Simulation summary

According to vdW-DF-cx, LiNCO in R3m has a cell volume per atom of 11 A^3/atom.
At the HSE level, SrAg2SeTe in P3m1 (+3% biaxial strain in the (10-10) plane, other dimensions held) shows a computed bandgap of 1.1 eV.
At the GGA-PBEsol level, InAl3BP5 in R3m (on the lattice of InAl3BAs5) shows a strong optical absorption onset E_onset at 10 μm⁻¹ of 2.200 eV, a reflectance R at λ = 589 nm of 35.09 %, a refractive index at 589 nm of 3.868, an imaginary refractive index (589 nm) of 0.374, a refractive index at 193 nm of 1.116 and an imaginary refractive index (193 nm) of 2.521.
According to GGA-PBEsol, Mg3HgS4 in R3m has a formation energy of -1.1 eV/atom.
At the AM05 level, W2Ta3Ni in Cm (remark: doubtful: it includes the strain energy of another functional's geometry) shows a formation energy of 0.2 eV/atom.
According to PET-OMat-S (machine-learned potential), Fe3Si in Fm-3m (-2.4% uniaxial strain along [001]) has a cell volume per atom of 11 A^3/atom. Experimentally, unstrained Fe3Si (Fm-3m) has a volume of 11.24 Å³/atom (diffraction).
At the EAM (force field) level, Ni4Ti3 in I4/mmm (remark: doubtful: it relaxed to a cell whose proportions differ from the given one's by over 8%) shows a cell volume per atom of 14 A^3/atom. Measurements on Ni4Ti3 (R-3) find a volume of 13.23 Å³/atom (diffraction).
At the r²SCAN level, AgCuPS4 in I-4 (-0.75% biaxial strain in the (001) plane) shows a unit-cell edge length a of 5.876 angstrom, a c of 8.705 angstrom, a D_calc of 3.653 g/cc, an average nearest-neighbor distance of 2.143 angstrom, a shortest P–neighbor distance in the first coordination shell of 2.045 angstrom and a first-shell P bond distance (max.) of 2.045 angstrom.